Calculated properties

We ran r2SCAN on MgZrF6 (space group R-3) and found that its volume per atom is 15.1 Å^3/atom.
We ran r2SCAN+rVV10 on GaAlSi2Se2 (space group R-3m) and found that its net magnetic moment μ is 0.00 μ_B/atom.
We ran r2SCAN+rVV10 on trigonal Bi₂Zn₂Sb₄Te₄Se₂S₅ (space group P3̄m1) and found that its formation enthalpy is -0.37 eV per atom.
When rhombohedral RbBa₂Ca₂H₉ (space group R3̄m) is calculated with r2SCAN+rVV10, the theoretical band gap E_g is 3.41 eV.
When Ba5Ir4As4Br2F4 (space group I4/mmm) is calculated with r2SCAN+rVV10, the net magnetic moment μ is 0.00 μ_B/atom.
We ran r2SCAN on monoclinic double perovskite La₂MgHfO₆ and found that its B_0 is 151 GPa.
When ThMn26Co27 (space group Pm-3m) is calculated with r2SCAN, the volume per atom is 11.8 Å^3/atom.
When orthorhombic lithium metagermanate (Li₂GeO₃) (space group Cmc2₁) is calculated with HSE06, the theoretical band gap E_g is 5.67 eV. Experimentally, it has an optical gap of 6.0 eV.
When the (112̄1) facet of trigonal ditungsten carbide (W₂C) (space group P3̄1m) is calculated with r2SCAN, the surface energy is 2.49 J/m^2.
When the (100) facet of tetragonal Li₂LaAlTe₄ (space group I4̄2m) is calculated with r2SCAN+rVV10, the surface energy is 0.37 J/m^2.
When the (111) facet of tetragonal Cs₈PdI₆ (space group I4/mmm) is calculated with r2SCAN+rVV10, the surface energy is 0.22 J/m^2.
We ran HSE06 on cubic CsZr₂V₃O₁₂ (space group P2₁3) and found that its theoretical smallest direct gap is 4.56 eV.
When the (114) surface of LiIr4Al3 (space group I4/mmm) is calculated with r2SCAN+rVV10, the workfunction is 4.87 eV.
When triclinic Ca₁₅Zn₄BeO₂₀ (space group P1) is calculated with r2SCANh, the volumetric mass density is 3.82 g/cm³ and the decomposition energy (negative if stable) is 96 meV/atom.
We ran r2SCAN+U on the (100) facet of tetragonal Mg₇NiO₈ (space group P4/mmm) and found that its surface energy is 1.10 J/m^2.
When the (001) facet of orthorhombic CoSbSe (space group Pbca) is calculated with r2SCAN, the E_ad (intact H₂, r2SCAN) is -0.47 eV.
When monoclinic BaSiBO₄F (space group P2₁/c) is calculated with r2SCAN, the formation enthalpy is -3.15 eV per atom.
When monoclinic Rb₃TlCu₂Nb₂O₂Te₆ (space group P2₁) is calculated with r2SCAN, the volume per atom is 33.6 Å^3/atom.
We ran r2SCAN on hexagonal RuIr₃Zn₁₂ (space group P6̄m2) and found that its volumetric mass density is 11.19 g/cm³, its decomposition energy (negative if stable) is 45 meV/atom, its cohesive energy of the solid is 3.04 eV per atom and its electronic density of states at the Fermi level N(E_F) is 0.36 per eV per atom.
When the (120) facet of orthorhombic IrPt₃Si₂ (space group Pmn2₁) is calculated with r2SCAN, the surface energy is 2.10 J/m^2.
When the (001) surface of Sr3Mg3Al8 (space group Immm) is calculated with r2SCAN, the workfunction is 3.25 eV.
We ran r2SCAN on Zr4GeTa2O14 (space group C2/c) and found that its surface energy weighted by Wulff facet area fractions is 0.56 J/m^2, its fractional area of the dominant set of symmetry-equivalent faces on the Wulff polyhedron is 67 %, its flatness of the Wulff polyhedron is 3.9, its elongation of the Wulff polyhedron is 1.1, its ECS sphericity is 0.66 and its formation energy E_f of 5 nm NPs is -3.192 eV per atom.
When AlO(OH) (space group Pnma) is calculated with r2SCAN, the theoretical band gap E_g is 6.29 eV.
We ran r2SCAN on orthorhombic Cu₂NiIn (space group Cmcm) and found that its volume per atom is 13.3 Å^3/atom.
When hexagonal CsLi₃Ba₄As₃ (space group P6̄m2) is calculated with r2SCAN+rVV10, the volumetric mass density is 3.89 g/cm³, the decomposition energy (negative if stable) is 40 meV/atom, the cohesive energy of the solid is 3.09 eV per atom and the electronic density of states at the Fermi level N(E_F) is 0.36 per eV per atom.
When orthorhombic Tb₆InSi₂ (space group Immm) is calculated with r2SCAN, the volumetric mass density is 7.80 g/cm³, the decomposition energy (negative if stable) is -3 meV/atom and the electronic density of states at the Fermi level N(E_F) is 0.60 per eV per atom.
When trigonal GeSi₁₁C₁₂ (space group P3m1) is calculated with HSE06, the theoretical band gap E_g is 2.25 eV.
When the (101) facet of tetragonal Zn₂₄Se₆S₁₇ (space group I4̄m2) is calculated with r2SCAN, the surface energy is 0.51 J/m^2.
We ran HSE06 on Ba3Ti2Nb2O12 (space group R3m) and found that its theoretical smallest direct gap is 3.95 eV, its volumetric mass density is 5.67 g/cm³ and its decomposition energy (negative if stable) is 56 meV/atom.
We ran r2SCAN on the (001) surface of RbMgBi (space group P4/nmm) and found that its IP is 1.96 eV.
When Ag3Mg7Al2Te12 (space group I-42m) is calculated with r2SCAN, the volume per atom is 32.6 Å^3/atom.
When CdZnSn2N4 (space group Pmn21) is calculated with r2SCAN+rVV10, the shear elastic modulus is 58 GPa and the Young's modulus is 155 GPa.